- ordered MgS$_{0.5}$Te$_{0.5}$ (P3m1, trigonal): r2SCAN mean atomic volume 28 Å^3/atom
- Sc$_3$Pd$_2$Ni (P4/mmm, tetragonal): SG4 minimum optical phonon frequency ω$_{min}$ at the Γ point (imaginary modes negative) 80.73 cm-1
- Hf3ZrCl8 (R3m): rVV10 hole eff. mass (directional harmonic avg.) 0.608 m_0, G$_H$ 24.55 GPa, VRH Young's modulus 61.71 GPa, elastic tensor component C$_{11}$ 142.0 GPa, elastic tensor component C$_{12}$ 26.49 GPa, elastic tensor component C$_{13}$ 14.76 GPa
- MgZrCu$_4$ (F-43m, cubic): r2SCAN+SOC mean atomic volume 14 Å^3/atom
- TaZnAl$_2$ (P4/mmm, tetragonal): rev-vdW-DF2 mean atomic volume 15 Å^3/atom
- Y2Se3 (Fddd): MACE-MPA-0 (machine-learned potential) (remark: without LO-TO splitting) top zone-centre optical mode 214 cm-1
- rock-salt VC (Fm-3m, cubic): BEEF-vdW DOS within ~0.4 eV of E$_F$ 0.591 states/eV per atom, Γ-point frequency of the computational cell's topmost phonon branch 637.0 cm-1
- RhCu2In (P4/mmm), -1.2% uniaxial strain along [001]: SevenNet-l3i5 (machine-learned potential) minimum optical phonon frequency ω$_{min}$ at the Γ point (imaginary modes negative) 103.8 cm-1
- ThOsH$_6$ (R-3m, rhombohedral), +3% biaxial strain in the (10-10) plane, other dimensions held: r2SCAN strain-induced change in total energy 11.52 meV per atom, average in-plane normal stress (+ tensile, − compressive) 6.657 GPa
- NaO (P6$_3$/mmc, hexagonal), at 1.5 GPa: LC-ωPBE calculated E$_g$ 9.8 eV
- Nb$_3$Co$_2$Al$_3$ (P-62m, hexagonal): PET-OMat-S (machine-learned potential) mean atomic volume 16 Å^3/atom
- Pt2Pd2In (Immm): PBEsol E$_{form}$ -0.2 eV/atom
- Li2CdI4 (P-42m): r2SCAN unit-cell parameter a 6.449 Å, cell parameter along the c axis 6.264 Å, ρ$_{calc}$ 4.040 g/cm3, nearest-neighbor distance averaged over all atoms 2.782 Å, shortest I nearest-neighbour distance 2.775 Å, longest I bond length in the first coordination shell 2.819 Å
- HgZn2S2Te (P3m1): LDA compression modulus 65 GPa
- ZrSe$_3$ (P2$_1$/m, monoclinic), -1.5% biaxial strain in the (001) plane: GFN1-xTB (tight binding) (remark: without LO-TO splitting) top zone-centre optical mode 239 cm-1; vs lab value: unstrained ZrSe3 (ZrSe3 type, P21/m): highest zone-centre phonon 302 cm⁻¹ (Ag mode, Se-Se pair stretch, Raman)
- Li$_2$RaGeSe$_4$ (I-42m, tetragonal), +0.8% biaxial strain in the (001) plane: HSE06 calculated minimum direct band gap 2.412 eV, strain-induced change in total energy 0.687 meV per atom, average in-plane normal stress (+ tensile, − compressive) 0.506 GPa
- W$_3$MoC$_2$Si$_2$ (P3m1, trigonal): MS0 mean atomic volume 13 Å^3/atom
- LaY$_2$In (P4/mmm, tetragonal): PBEsol minimum optical phonon frequency ω$_{min}$ at the Γ point (imaginary modes negative) 76.63 cm-1
- C$_2$H$_3$AgClN (P2$_1$/m, monoclinic), at 6 GPa: rVV10 mean atomic volume 11 Å^3/atom
- NaLaLiInCl6 (R3): MS0 hole eff. mass (directional harmonic avg.) 4.016 m_0
- hexagonal LiO (P6$_3$/mmc, hexagonal), +0.8% biaxial strain in the (0001) plane: HSE06 calculated minimum direct band gap 4.287 eV; vs lab value: unstrained LiO (P63/mmc): optical gap 3.0 eV (powder, 295 K, UV/Vis diffuse reflectance)
- Ag2ZnGeSeTe3 (Cm), on the lattice of Ag2CdGeSeTe3: HSE06 (remark: doubtful) calculated E$_g$ 0.3 eV
- KIrS$_2$ (R3m, rhombohedral): GW (G₀W₀@r2SCAN) calculated E$_g$ 2.1 eV
- PdTe$_2$ (P-3m1, trigonal), -0.75% uniaxial strain along [0001]: HSE06 minimum optical phonon frequency ω$_{min}$ at the Γ point (imaginary modes negative) 60.30 cm-1